| crystal | space group | case | functional | volume [Å³ per atom] | measured |
|---|---|---|---|---|---|
| hcp Cs | - | - | DFT (PBEsol) | 108.5 | Cs (Im-3m): volume = 110.45 Å³/atom (5 K, diffraction) |
| In2 N8 Sc5 Y1 | R3m, no. 160 | +3% uniaxial strain parallel to [11-20] | DFT (PBE) | 12.5 | - |
| YBa2Cu3O7 | Pmmm | -1% biaxial strain in the (001) plane | DFT (PBEsol) | 12.8 | unstrained YBa2Cu3O7 (Pmmm): volume = 13.24 Å³/atom (diffraction) |
| scheelite-type KTcO4 | I41/a | at 3 GPa | DFT (r2SCAN) | 15.4 | KTcO4 (I41/a) at ambient pressure: volume = 16.99 Å³/atom (diffraction) |